Computed values

[rSCAN] BiSb3Se2Te4 [Pm, no. 6], free-standing 2D crystal, 2-layer stack: computed band gap = 0.56 eV
[HSE06@PBE] HfZrS4 [C2/m], sheet, 4 layers: computed band gap = 1.89 eV
[DFT (PBEsol)] TaNbO5 (0 1 0) [P21/m, no. 11], film thickness 9.6 Å: computed band gap = 2.09 eV
[DFT (PBE)] GeSi4 [Cm, no. 8]: computed band gap = 0.57 eV [observed: Si0.8Ge0.2 (alloy, amorphous): optical gap 1.62 eV (film, hydrogenated (a-Si1-xGex:H), glow discharge)]
[PW91] HfZrNbN3 (1 1 0) [I4mm, no. 107], film thickness 6.7 Å: computed band gap = 0.00 eV
[DFT (PBEsol)] Ge3Si [P63mc]: computed band gap = 0.16 eV
[DFT (PBEsol)] Sn2Si3C4Ge [R3m]: computed band gap = 0.00 eV
[DFT (PBEsol)] TeO3 [Pnma, no. 62]: computed band gap = 1.09 eV [observed: TeO3 (VF3-type rhombohedral (phase I, beta-TeO3), R-3c): band gap 3.25 eV (powder)]
[DFT-LDA] HfSSe [P3m1, no. 156], free-standing 2D crystal, 3-layer stack: computed band gap = 0.37 eV
[HSEsol] Sc3CuS3Se2 [P-62m, no. 189]: computed band gap = 2.34 eV
[DFT-LDA] C49 ZrSi2 (1 1 0), film thickness 14.3 Å: computed band gap = 0.00 eV [observed: bulk ZrSi2 (Cmcm): band gap 0 eV (metallic, no gap)]
[revPBE] CsRbI2 [R-3m, no. 166]: computed band gap = 4.14 eV
[DFT (PBEsol)] InGaAl2AsSb3 [Pm, no. 6] (remark: doubtful: the gap is so narrow that the bands may be crossed or inverted): computed band gap = 0.04 eV
[PBE0@PBE] beta-TaNO [P21/c], (001) surface, 5.1 Å film: computed band gap = 3.98 eV [observed: bulk TaNO (P21/c): band gap 2.4 eV (powder, metal-loaded photocatalyst)]
[DFT (PBEsol)] NbVO5 [Cm]: computed band gap = 1.60 eV
[r2SCAN meta-GGA] Pt3Se4Te2 [P3m1, no. 156], free-standing 2D crystal, 2-layer stack: computed band gap = 0.00 eV